Simulation summary

When Sn3PtS4Se2Te2 [P1] is calculated with B3PW91, the computed direct band gap is 1.429 eV.
When CuLuNiZn [R3m, rhombohedral] is calculated with PET-OMat-S (machine-learned potential), the lowest optical phonon frequency at Γ (imaginary shown as negative) is 91.78 cm-1.
We ran HSEsol on Sn3Si5 [R3m] and found that its cell volume per atom is 25 Å3/atom.
We ran PBEsol on ReO3-type CaF6Hf (remark: doubtful: two programs disagree under PBEsol; without LO-TO splitting) and found that its highest Γ-point phonon frequency is 642 cm-1.
We ran SevenNet-0 (machine-learned potential) on VNbMoP3 [R3] (+1.6% biaxial strain in the (0001) plane) and found that its lowest optical phonon frequency at Γ (imaginary shown as negative) is 100.7 cm-1.
We ran HSE06 on gadolinium pyrosilicate (Gd2Si2O7) [C2/m, monoclinic] (at 10 GPa) and found that its total magnetic moment per atom is 1.3 μB/atom.
When GeNa2SnZn2 [P-6m2, hexagonal] is calculated with r2SCAN (remark: without LO-TO splitting), the highest Γ-point phonon frequency is 200 cm-1.
We ran MS0 on AgAuCaMg [F-43m, cubic] and found that its near-Fermi-level density of states (DOS, window half-width ≈ 0.2 eV) is 0.424 states/eV per atom and its ⟨vF⟩ is 8.898 10⁵ m/s.
We ran r2SCAN on InTi [P4/mmm, tetragonal] and found that its cell volume per atom is 19 Å3/atom.
When CoZnZr [Cmcm, orthorhombic] is calculated with HISS, the Debye temperature derived from elastic moduli is 402.4 K.
We ran r²SCAN+SOC on CoMn [Pm-3m, cubic] and found that its near-Fermi-level density of states (DOS, window half-width ≈ 0.2 eV) is 0.756 states/eV per atom, its maximum site-projected spin moment is 3.095 μ_B and its largest single-atom μ_orb (magnitude) is 0.022 μ_B.
We ran PBEsol on Al2Cu2STe3 [C2, monoclinic] (fixed Cu2Ga2Te3S cell) (remark: without LO-TO splitting) and found that its highest Γ-point phonon frequency is 382 cm-1.
We ran r2SCAN on AgBrCaI5 [P1, triclinic] (fixed SrAgI5Br cell) (remark: doubtful: it relaxed to a cell whose proportions differ from the given one's by over 8%) and found that its near-Fermi-level density of states (DOS, window half-width ≈ 0.2 eV) is 0.522 states/eV per atom.
When T2-Al2C2Mg is calculated with PET-OMat-S (machine-learned potential), the formation energy per atom is -0.1 eV per atom.
When Cd2PoSe [I-42d, tetragonal] is calculated with r2SCAN, the harmonic mean of the directional hole effective masses is 0.084 mₑ and the largest normal-mode wavenumber at the simulation cell's Brillouin-zone center is 174.9 cm-1.
We ran r2SCAN on AlGaIn2P2Sb2 [Cm, monoclinic] (under biaxial strain of -1.6% in the (010) plane) and found that its strain energy per atom is 5.619 meV per atom and its average in-plane stress (tensile positive) is -2.098 GPa.
We ran PBEsol on La3In2 [I4/mmm] and found that its calculated density is 7.232 g/cc, its average nearest-neighbour interatomic distance is 3.328 Å, its a-axis lattice constant is 4.092 Å, its c-axis length is 17.73 Å and its average of the 8 shortest interatomic distances from the In site is 3.359 Å.
We ran OFR2 on AgAuTe2 [P3m1, trigonal] and found that its cell volume per atom is 29 Å3/atom.
We ran HSE06+BSE on potassium thiogallate (KGaS2) [I4/mcm, tetragonal] and found that its Eb^exc of the direct-exciton ground state is 0.603 eV and its refractive index at λ = 589 nm from the Bethe–Salpeter equation is 2.308.
When InSnTi6 [P-6m2, hexagonal] is calculated with MACE-MPA-0 (machine-learned potential), the cell volume per atom is 18 Å3/atom.
When MgPt2In [I4/mmm] is calculated with PET-OMat-S (machine-learned potential), the arithmetic mean of the Voigt and Reuss shear moduli is 51.79 GPa, the modulus of elasticity (Hill average) is 137.7 GPa, the elastic modulus C11 is 184.1 GPa, the elastic modulus C12 is 90.05 GPa, the elastic modulus C13 is 120.9 GPa and the elastic modulus C33 is 189.8 GPa.
When FePt2Cd [P4/mmm] is calculated with HSE06, the computed band gap is 0.0 eV.
We ran PBEsol+DMFT on ordered Hf0.5Ti0.5Ag [P4mm, tetragonal] and found that its highest long-lived on-site d-electron moment in the paramagnetic (PM) phase is 0.142 μ_B, its largest instantaneous d-shell magnetic moment is 1.667 μ_B and its m*/m_band is 1.096.
When selenium (Se) [Cmme, orthorhombic] is calculated with LDA, the cell volume per atom is 27 Å3/atom. Measurements on Se (P21/c) find a volume of 28.47 Å³/atom (173 K, diffraction).